Lu2PBi(11-20) (space group R-3m, rhombohedral), 6.0 Å film / GGA-PBEsol / specific surface energy 1.34 J m-2
In2Al2BAs5 (space group P1, triclinic), neutral arsenic on the aluminum site (site 2 of 2), 30-atom cell, from the pure elements / optB88-vdW (remark: doubtful: it includes the strain energy of another functional's geometry) / formation energy E_f 2.66 eV
In3PAsSb (space group Imm2) / GGA-PBE / formation energy per atom -0.17 eV atom⁻¹
BaSeS(010) (space group Cc, monoclinic), 9.9 Å film / GGA-PBE / specific surface energy 0.50 J m-2
Cd3ZnS4 (space group P-43m, cubic) / vdW-DF-cx / theoretical maximum bandgap in the neighbourhood of the Fermi energy 1.355 eV / theoretical occupied-unoccupied gap 1.355 eV
ZrGeTe4(110) (space group Cmc21, orthorhombic), 7.7 Å film / MACE-MPA-0 (machine-learned potential) / specific surface energy 0.48 J m-2
BAlP2 (space group R3m), neutral Al vacancy, 28-atom cell / GGA-PBEsol / average displacement of first-nearest-neighbor atoms away from the defect site -0.324 angstrom / maximum host-atom displacement 0.453 angstrom
Ag3Cl2Br(100) (space group Immm, orthorhombic), 8.0 Å film / HSE06@PBE / CBM depth below vacuum 4.34 eV
c-BN(110), 9.0 Å film / WC / theoretical min. direct gap 2.638 eV [lab value: BN (hexagonal (layered), P63/mmc): smallest direct gap = 6.42 eV (film, 300 K, photocurrent excitation spectroscopy)]
WC-type NbN(11-20), 8.8 Å film / PET-OMAD-S (machine-learned potential) / specific surface energy 2.82 J m-2
Hf3CoNiSi3 (space group Cmc21) / GGA-PBEsol / cell volume per atom 14.8 A^3/atom
TaNbC2 (space group P-6m2, hexagonal), lead substituting for tantalum (site 1 of 2), 1 in 9 / r²SCAN / electronic DOS in a window of about ±0.4 eV centered on the Fermi energy 0.385 states/eV per atom
cubic GeTe(100), 17.9 Å film / GGA-PBEsol (remark: doubtful: the cells may differ in a second way, such as a distortion that only some of them made, so their differences needn't come from the stated change) / CBM depth below vacuum 3.86 eV [lab value: GeTe (R3m): electron affinity = 4.2 eV (2e+20 carriers per cm³, from Al-Al2O3-GeTe junction, tunnelling)]
LiCuClBr(11-20) (space group P3m1, trigonal), 7.8 Å film / HSE / ionization energy 6.51 eV
GaAl(100) (space group Aem2, orthorhombic), 9.1 Å film / LDA / specific surface energy 0.92 J m-2
Si4GeC3 (space group P-43m), H substituting for C, 8.33% H / LDA / electronic DOS in a window of about ±0.4 eV centered on the Fermi energy 0.071 states/eV per atom